| crystal | symmetry | system | experiment | method | result |
|---|---|---|---|---|---|
| FeNiB | Pnma | Ga substituting for B, 12.5% Ga | - | PBEsol | average DOS within approximately ±0.4 eV of the Fermi level 0.649 states/eV per atom; spin polarisation near the Fermi level -42.40 %; total spin magnetic moment of the cell 18.96 μB; maximum site-projected spin moment 2.315 μB |
| WCo₅(101̄0) | #189 | slab thickness = 7.5 Å | - | PBEsol | magnetization M 0.81 μB per atom |
| HgZn₂S₃ | #25 | neutral Zn-site vacancy (site 2 of 3), periodic cell with 48 atoms | - | PBEsol | calculated maximum gap around the Fermi energy 0.943 eV; calculated gap between the highest occupied and lowest unoccupied levels 0.000 eV |
| KLiCrO₄ | #82 | - | KLiCrO4 (Pna21): volume = 15.01 Å³/atom (diffraction) | HSE06 | mean atomic volume 17.6 A^3/atom |
| Ga6Al2P7Sb | P1 | Mg substituting for Al (next to 2 P and 2 Sb), 1 in 4 | - | PBEsol | energy of substitution 0.37 eV |
| Cr₈Co | #139 | neutral N at an interstitial site, periodic cell with 27 atoms | - | PBEsol | largest displacement of a host atom 0.378 Å |
| HgZnCdSSe2 | P1 | - | - | Stillinger-Weber (force field) | bulk modulus B 62 GPa |
| La₂Nb₂O₅S₂ | #139 | neutral B at an interstitial site, 33-atom cell, chemical potentials of the pure elements | - | PBEsol | formation energy E_f 2.14 eV |
| Ti3Ru2NiGa2Al | Amm2 | - | - | MVS | calculated VBM–CBM gap 0.00 eV |
| Ru₃Co₂Ni₂ | #166 | - | - | MACE-MPA-0 (machine-learned potential) | mean atomic volume 12.4 A^3/atom |
| ordered Mg₀.₄Zn₀.₆S(100) | #119 | slab thickness = 5.8 Å | - | HSE06 | ionization energy 6.53 eV |
| Hf₃C₂(112̄0) | #166 | slab thickness = 8.2 Å | - | r2SCAN | WF 3.24 eV |
| Ta₂VO₆(010) | #12 | slab thickness = 7.4 Å | - | PBEsol | surface energy 0.93 J/m² |
| FeCo₅Ni₂ | #139 | - | - | EAM (force field) | mean atomic volume 11.1 A^3/atom |
| LaYO₂Te | #107 | - | - | MACE-MPA-0 (machine-learned potential) | ΔE_f -3.08 eV/atom |
| MoFePtNi | I-4m2 | (100) surface, 5.4 Å film | - | BEEF-vdW | average DOS within approximately ±0.2 eV of the Fermi level 1.217 states/eV per atom; spin polarisation near the Fermi level -18.58 %; maximum site-projected spin moment 2.923 μB |
| Ta₃S₄ | #176 | - | - | r2SCAN | density 8.274 g/cc; average nearest-neighbor distance 2.478 Å; cell length a 9.658 Å; c 3.334 Å; average bond length from Ta to its 8 closest atoms 2.609 Å |
| ordered BaZn₀.₅Hg₁.₅AlGe | #5 | - | - | BLYP | average DOS within approximately ±0.4 eV of the Fermi level 0.314 states/eV per atom |
| PtV2Te6 | C2/m | - | - | rVV10 | average DOS within approximately ±0.2 eV of the Fermi level 0.678 states/eV per atom; spin polarisation near the Fermi level 52.67 %; arithmetic mean of the Voigt and Reuss shear moduli 16.94 GPa; Young's modulus (Voigt–Reuss–Hill average) 44.18 GPa; maximum site-projected spin moment 1.447 μB; Poisson's ratio (Voigt–Reuss–Hill average) 0.304 |
| Hg₇Se₂Te₅ | #8 | P substitutional on Se (site 1 of 2), 1 in every 6 substituted | - | HSE06 | calculated gap between the highest occupied and lowest unoccupied levels 0.000 eV |
| Nb₂In₅ | - | (100) slab, thickness ~10 Å, Zn replacing the outermost In atoms | - | r2SCAN | average DOS within approximately ±0.2 eV of the Fermi level 0.781 states/eV per atom |
| Sc4IrNi2 | R-3m | - | - | rMS-RPBEl | average DOS within approximately ±0.4 eV of the Fermi level 0.568 states/eV per atom |
| MgCd4S5 | I-4m2 | (100) surface, 8.2 Å film | - | HSE06 | average nearest-neighbor distance 2.461 Å; vertical distance between the film's topmost and bottommost nuclei 6.601 Å; min. internuclear distance 2.378 Å |
| NbTi₅C₆(010) | #12 | slab thickness = 4.6 Å | - | HSE06 | average DOS within approximately ±0.2 eV of the Fermi level 0.426 states/eV per atom |